- ordered LiBa$_{0.5}$Sr$_{0.5}$H$_{3}$ (P4/mmm): DFT-PBEsol calculated width of the largest electronic gap close to E$_{F}$ 1.728 eV, calculated HOMO-LUMO gap 1.728 eV
- Li$_{2}$O$_{7}$P$_{2}$Pd (Imma), F$_{\mathrm{O}}$ center (site 2 of 3), 1 out of 14: DFT-PBE calculated width of the largest electronic gap close to E$_{F}$ 0.897 eV, calculated HOMO-LUMO gap 0.082 eV
- ordered PtSe$_{1.5}$Te$_{0.5}$, free-standing 2D crystal: DFT-PBEsol calculated width of the largest electronic gap close to E$_{F}$ 0.519 eV, calculated HOMO-LUMO gap 0.519 eV
- ordered Al$_{0.5}$Ga$_{0.5}$N (P3m1), Ga$_{\mathrm{Al}}$ (q = 0) center (site 1 of 2), 32-atom host supercell: PW91 calculated width of the largest electronic gap close to E$_{F}$ 2.827 eV, calculated HOMO-LUMO gap 2.827 eV
- S$_{6}$Sn$_{2}$Ti, free-standing 2D crystal: DFT-HSE06 (remark: doubtful: the step to a band edge, which was taken from another method's bands, may not hold here) calculated width of the largest electronic gap close to E$_{F}$ 1.520 eV, calculated HOMO-LUMO gap 1.520 eV
- ordered Mg$_{0.25}$Zn$_{0.75}$O (P3m1), P$_{\mathrm{O}}$ center (site 2 of 4), 1 out of 16: mBJ calculated width of the largest electronic gap close to E$_{F}$ 1.991 eV, calculated HOMO-LUMO gap 0.000 eV [experiment: Mg0.25Zn0.75O (alloy, wurtzite, P63mc): band gap = 3.8 eV (film, 300 K, optical absorption)]
- SiC (I-4m2), under +0.5% of biaxial strain in the (001) plane: DFT-r2SCAN calculated width of the largest electronic gap close to E$_{F}$ 1.543 eV, calculated HOMO-LUMO gap 1.543 eV [experiment: unstrained SiC (4H, P63mc): band gap = 3.25 eV (298 K)]
- ordered Hf$_{0.25}$Zr$_{0.25}$Ti$_{0.5}$O$_{2}$ (Pm), V$_{\mathrm{O}}$ (q = 0) center (site 3 of 8), 24-atom host supercell: DFT-PBEsol calculated width of the largest electronic gap close to E$_{F}$ 2.784 eV, calculated HOMO-LUMO gap 0.370 eV